Calculated properties

According to PBEsol, GaInSbAs (R3m) has a mass density of 5.570 g/cm^3, an average nearest-neighbor distance ⟨d_NN⟩ of 2.549 angstrom, a lattice parameter along the a axis of 4.316 angstrom, a cell length c of 21.13 angstrom and an average nearest-neighbor distance at the 4-coordinate Sb site of 2.689 angstrom.
According to PBE+D3(BJ), Ti₄S₃Se₃Te₂ (Pm) has a mass density of 5.074 g/cm^3, an average nearest-neighbor distance ⟨d_NN⟩ of 2.510 angstrom, a lattice parameter along the a axis of 5.914 angstrom, a b of 3.434 angstrom, a cell length c of 12.56 angstrom and a conventional-cell β of 90.11 degrees.
At the PBE level, AlRh (P3m1) shows a mass density of 7.431 g/cm^3, an average nearest-neighbor distance ⟨d_NN⟩ of 2.531 angstrom, a lattice parameter along the a axis of 2.879 angstrom, a cell length c of 16.17 angstrom and an average nearest-neighbor distance at the 12-coordinate Rh site of 2.747 angstrom. As measured, AlRh (Pm-3m) has a density of 8.1 g/cm³ (X-ray).
At the PBEsol level, TeSe (Cmcm) shows a mass density of 6.543 g/cm^3 and an average nearest-neighbor distance ⟨d_NN⟩ of 2.946 angstrom.
According to PBE, Co₈CN (Fm3̄m) has a mass density of 7.981 g/cm^3, an average nearest-neighbor distance ⟨d_NN⟩ of 2.018 angstrom, a lattice parameter along the a axis of 7.453 angstrom and a mean first-shell distance at the Co site of 2.378 angstrom.
At the PBE level, ZrGeSi₂O₈ (Pm) shows a mass density of 4.993 g/cm^3, an average nearest-neighbor distance ⟨d_NN⟩ of 1.853 angstrom, a lattice parameter along the a axis of 4.430 angstrom, a b of 2.889 angstrom, a cell length c of 9.042 angstrom and a conventional-cell β of 90.01 degrees.
According to PBEsol, PbPd₂Y₂ (P4/mbm) has a mass density of 9.113 g/cm^3, an average nearest-neighbor distance ⟨d_NN⟩ of 2.846 angstrom, a lattice parameter along the a axis of 7.709 angstrom, a cell length c of 3.666 angstrom and an average nearest-neighbor distance at the 6-coordinate Y site of 2.930 angstrom. In the lab, it shows a = 7.726, c = 3.678 Å (diffraction).
According to PBEsol, Ga₂NAs (P3m1) has a mass density of 5.699 g/cm^3, an average nearest-neighbor distance ⟨d_NN⟩ of 2.090 angstrom, a lattice parameter along the a axis of 3.571 angstrom, a cell length c of 6.025 angstrom and an average nearest-neighbor distance at the 4-coordinate As site of 2.372 angstrom.
At the r2SCAN level, ordered PbGe₀.₂₅Sn₀.₇₅ (P2) shows a mass density of 7.086 g/cm^3, an average nearest-neighbor distance ⟨d_NN⟩ of 2.806 angstrom, a lattice parameter along the a axis of 6.619 angstrom, a b of 6.659 angstrom, a cell length c of 6.686 angstrom and a conventional-cell β of 90.20 degrees.
At the PBE level, beta-BiKS₂ shows a mass density of 4.650 g/cm^3, an average nearest-neighbor distance ⟨d_NN⟩ of 2.959 angstrom, a lattice parameter along the a axis of 4.157 angstrom, a cell length c of 22.35 angstrom and an average nearest-neighbor distance at the 6-coordinate Bi site of 2.871 angstrom. Experiment gives it a = 4.129, c = 22.09 Å (293 K, diffraction).
According to r2SCAN, ZrTa₃C₄ (Cmmm) has a mass density of 12.25 g/cm^3, an average nearest-neighbor distance ⟨d_NN⟩ of 2.241 angstrom, a lattice parameter along the a axis of 6.401 angstrom, a b of 9.046 angstrom, a cell length c of 3.193 angstrom and an average nearest-neighbor distance at the 6-coordinate Zr site of 2.300 angstrom.
According to rev-vdW-DF2, ordered ZrS₁.₅Se₀.₅ (P3m1) has a mass density of 4.226 g/cm^3, an average nearest-neighbor distance ⟨d_NN⟩ of 2.587 angstrom, a lattice parameter along the a axis of 3.686 angstrom, a cell length c of 11.95 angstrom and an average nearest-neighbor distance at the 6-coordinate Zr site of 2.599 angstrom.
According to PBE, ZrCrN2 (P-6m2) (remark: not the ground state) has a mass density of 5.570 g/cm^3, an average nearest-neighbor distance ⟨d_NN⟩ of 2.122 angstrom, a lattice parameter along the a axis of 3.675 angstrom, a cell length c of 4.364 angstrom and an average nearest-neighbor distance at the 5-coordinate Cr site of 2.146 angstrom.
According to PBEsol, ordered CdSe₀.₅Te₀.₅ (P4̄m2) has a mass density of 5.798 g/cm^3, an average nearest-neighbor distance ⟨d_NN⟩ of 2.688 angstrom, a lattice parameter along the a axis of 4.443 angstrom, a cell length c of 6.261 angstrom and an average nearest-neighbor distance at the 4-coordinate Cd site of 2.719 angstrom.
At the r2SCAN level, Ga₂Pd₂Sr (I4/mmm) shows a mass density of 7.236 g/cm^3, an average nearest-neighbor distance ⟨d_NN⟩ of 2.697 angstrom, a lattice parameter along the a axis of 4.433 angstrom, a cell length c of 10.27 angstrom and an average nearest-neighbor distance at the 5-coordinate Ga site of 2.564 angstrom.
According to PBEsol, Sr2MnFeO6 (P4/mmm) has a mass density of 5.791 g/cm^3, an average nearest-neighbor distance ⟨d_NN⟩ of 2.053 angstrom, a lattice parameter along the a axis of 5.381 angstrom, a cell length c of 3.783 angstrom and an average nearest-neighbor distance at the 12-coordinate Sr site of 2.685 angstrom.